First-principles data

Ruddlesden-Popper Sr3Fe2O6, manganese replacing iron, 1 out of 8
functional: r2SCAN
remark: not the ground state
lattice constant a: 3.896 Å
lattice constant c: 20.00 Å
mean distance from the doped site to its 5 nearest neighbours: 1.961 Å
change in volume per atom: -0.064 %

NiAsO4 (space group I41md, #109)
functional: WC
net moment: 0.17 μB per atom

CuGaOS (space group P21/c, #14), (110) face, 8.9 Å thick
functional: HSE06
theoretical smallest direct gap: 2.375 eV

Hf2Nb3C2N3 (space group C2/m, #12)
functional: r2SCAN
volume: 11.4 Å³ per atom

fergusonite YNbO4 (space group C2/c), Ru substituting for Y, 1 in 4
functional: WC
remark: doubtful
theoretical widest gap near the Fermi level: 0.608 eV
experiment: YNbO4 (C2/c): optical gap 4.4 eV (at an unstated temperature, from Tauc plots of transmittance, on a single crystal)

ordered In0.25Ga0.75N (space group Pmm2, #25), oxygen replacing nitrogen (next to 2 Ga and 2 In), 1 out of 16
functional: r2SCAN
lattice constant a: 3.256 Å
lattice constant b: 6.582 Å
lattice constant c: 4.642 Å
mean distance from the doped site to its 4 nearest neighbours: 2.103 Å
change in volume per atom: 0.877 %

YZn4In (space group Cmmm, #65)
functional: LDA
density of states within about 0.4 eV of the Fermi level: 0.381 states/eV per atom

VMo3 (space group Immm, #71), (010) face, 10.9 Å thick
functional: r2SCAN
surface energy: 3.06 J/m²

YSc2AlN4 (space group Cmmm, #65), phosphorus replacing nitrogen (next to 1 Al, 4 Sc and 1 Y), 1 out of 16
functional: r2SCAN
substitution energy: 3.30 eV

Co2P2O7 (space group C2/m), (110) surface, 5.0 Å film
functional: r2SCAN
largest spin moment on one atom: 2.611 μB

NiSb2 (space group Pa-3, #205), (001) face, 9.3 Å thick
functional: PBEsol
density of states within about 0.2 eV of the Fermi level: 0.463 states/eV per atom

Nb2RhCo2 (space group P4/mbm, #127)
functional: HSEsol
theoretical band gap: 0.00 eV

MgIr2In (space group Fm-3m, #225)
functional: PBEsol
density of states within about 0.4 eV of the Fermi level: 0.376 states/eV per atom

KCuHfS3 (space group Cmcm)
functional: AM05
theoretical widest gap near the Fermi level: 0.728 eV
theoretical gap between filled and empty levels: 0.728 eV
experiment: optical gap 1.7 eV (roughly, at an unstated temperature, by diffuse reflectance, on a powder)

TaNbWSi6 (space group Fmm2)
functional: HSE06
theoretical band gap: 0.00 eV

HfCrP (space group Pnma, #62), (001) face, 7.5 Å thick
functional: vdW-DF-cx
net moment: 0.00 μB per atom